Computed values

formula, symmetry, case, theory, result, measured
Si2GeO6, C222, -1% biaxial strain in the (010) plane, r²SCAN, electron effective mass 0.54 m_e, -
GaInO₃, R32, "biaxial ε_∥ = +1.2%, (0001) plane", GGA-PBE, volume 12 Å³/atom, unstrained GaInO3 (P63/mmc): volume 11.42 Å³/atom (diffraction)